Computed values

[LDA] monoclinic C7Nb10 (space group #12): bulk modulus = 255 GPa
[HSE06] gold(I) oxide in the cuprite structure, non-spin-polarized: formation energy = 0.16 eV/atom
[r2SCAN] triclinic As24N8RhSn15Zn16 (space group #1): magnetic moment = 0.00 μB/atom
[r2SCAN] CeB6 (space group Pm-3m): volume = 10.0 Å³/atom [experiment: volume 10.14 Å³/atom (298 K, diffraction)]
[the Wannier-Mott model (on r2SCAN's masses and permittivity)] orthorhombic AgInMg2Se4 (space group #31) (remark: by the Wannier-Mott model): computed binding energy of the exciton that the optical gap counts = 0.06 eV
[r2SCAN] cubic Ba6Na2Ni (space group #225): volume = 53.8 Å³/atom
[r2SCANh] monoclinic Cu24P7S16SbSe16 (space group #8): computed band gap with spin-orbit coupling = 1.23 eV, density = 4.97 g/cm³, energy above competing phases = 28 meV/atom
[r2SCAN+rVV10] Ca2Au3Pb2 (space group R-3m): density = 10.92 g/cm³, energy above competing phases = -6 meV/atom, cohesive energy = 3.75 eV/atom, states at Fermi level = 0.31 per eV per atom
[r2SCAN] hexagonal PtTl (space group #194): shear modulus = 31 GPa, Young's modulus = 85 GPa
[r2SCAN+rVV10] hexagonal GST-225 (space group #164): density = 6.25 g/cm³, energy above competing phases = 30 meV/atom, cohesive energy = 2.97 eV/atom, states at Fermi level = 0.06 per eV per atom [experiment: density 6.35 g/cm³ (trigonal, single crystal, X-ray density)]
[r2SCAN+rVV10] cubic Ce3Pt3Sb4 (space group #220): bulk modulus = 109 GPa
[HSE06] triclinic Ba3Bi2O9Ru (space group #2): computed band gap = 1.28 eV